Formula, Space group, Case, Functional, Remark, Result, observed
ZnAl2O4 spinel, Fd-3m, "Ir substituting for Al, 1 in 8", HSE06, -, substitution energy E_sub 6.52 eV, -
cesium gold arsenide (Cs5AuAs2), R-3m, "(11-20) slab, t_film = 6.1 Å", HSE06, -, γ_surf 0.14 J/m2, -
intermetallic Al2Cu(010), P21/m, t_film = 5.6 Å, BEEF-vdW, -, work function φ 4.47 eV, -
Sc3Ru2Au, P4/mmm, "(101) surface, 12.3 Å film", HISS, -, work function φ 3.26 eV, -
chalcopyrite MgSiAs2, -, "substitutional chlorine impurity at the arsenic site (ClAs), 12.5% Cl-doped", vdW-DF-C09, -, calculated maximum gap around the Fermi energy 0.373 eV; calculated ε(lowest unoccupied) − ε(highest occupied) 0.373 eV, undoped MgSiAs2 (I-42d): band gap 1.83 eV
CaAu3Zn3, -, "(0001) film, about 10 Å thick (on the ordered crystal's own axes), with Sr for the outermost Ca", HSE03, -, density of states within about 0.2 eV of the Fermi energy 0.320 states/eV per atom, -
intermetallic Mg3Y3IrPt2(10-10), P-62m, t_film = 18.9 Å, r2SCAN+D3(BJ), -, calculated electronic band gap 0.00 eV, -
Sc3InN4, Pmmn, -, r2SCAN+D3(BJ)-ATM+SOC, -, atomic volume 11.6 Å3/atom, -
intermetallic TiTaMoRh, F-43m, -, r2SCAN, -, density of states within about 0.4 eV of the Fermi energy 0.503 states/eV per atom, -
potassium sodium copper sulfide (K3NaCu4S4), C2/m, -, PBEsol, -, electron effective mass m* 0.12 m0, -
In2BP3, I-4m2, "substitutional iron impurity at the indium site (FeIn), site fraction 1/10", r2SCAN, doubtful, substitution energy E_sub 0.32 eV, -
intermetallic NbRh7, Fm-3m, "neutral niobium-site vacancy (VNb), 32 atoms/cell", HSE06, -, density of states within about 0.4 eV of the Fermi energy 0.750 states/eV per atom, -
Sc2Fe2CSn2(010), C2/m, t_film = 6.7 Å, r2SCAN+rVV10, -, work function φ 4.00 eV, -
yttrium bismuth selenide (Y6BiSe5), C2/m, "neutral nitrogen interstitial defect (N_i), pure-element reservoirs, 36-atom supercell", PET-OMat-S (machine-learned potential), -, formation enthalpy -1.50 eV, -
intermetallic SrIrIn2Ga2(001), Pmma, t_film = 21.8 Å, r2SCAN, -, average nearest-neighbor distance 2.720 Å; vertical distance between the film's topmost and bottommost nuclei 20.10 Å; smallest interatomic separation 2.382 Å, -
BaSr3O8, Immm, -, PBEsol+D3, -, calculated electronic band gap 2.49 eV, -
Ga2In6TeSe7, -, "neutral antisite tellurium on the gallium sublattice (TeGa) (next to 1 In, 1 Se and 2 Te) in a sheet, 32 atoms/cell", r2SCAN, -, calculated maximum gap around the Fermi energy 0.747 eV; calculated ε(lowest unoccupied) − ε(highest occupied) 0.747 eV, -
scandium indium gallium nitride (ScIn2GaN4), C2/m, "(010) slab, t_film = 4.8 Å", PET-MAD-S 1.6 (machine-learned potential), -, γ_surf 2.28 J/m2, -
lithium aluminum selenide (LiAlSe2), I-42d, "neutral aluminum-site vacancy (VAl), 32 atoms/cell", HSE06, -, calculated maximum gap around the Fermi energy 1.475 eV; calculated ε(lowest unoccupied) − ε(highest occupied) 1.007 eV; net μ_spin per cell 1 μB; maximum local spin moment 0.494 μB, "undoped LiAlSe2 (Pna21): band gap 3.6 eV (powder, optical band gap)"
intermetallic TaPd, P4/nmm, "substitutional lithium impurity at the palladium site (LiPd), site fraction 1/16", rev-vdW-DF2, -, density of states within about 0.4 eV of the Fermi energy 0.682 states/eV per atom, -
strontium zinc fluoride (SrZn2F6), P-31m, "neutral zinc-site vacancy (VZn), 27 atoms/cell", r2SCAN, -, mean outward displacement of first-shell atoms from the defect site 0.242 Å; maximum displacement of a host atom from its unrelaxed position 0.269 Å, -
Pt2Ti2SSe7, P3m1, "neutral antisite sulfur on the selenium sublattice (SSe) (site 4 of 7), pure-element reservoirs, 36-atom supercell", mBEEF, doubtful: it includes the strain energy of another functional's geometry, formation enthalpy -0.07 eV, -
intermetallic Ag5Al2(110), I4/mmm, t_film = 10.8 Å, LDA, -, work function φ 4.54 eV, -
intermetallic MnAl, I41/amd, -, MS1, -, magnetic moment per atom 1.44 Bohr magnetons per atom, -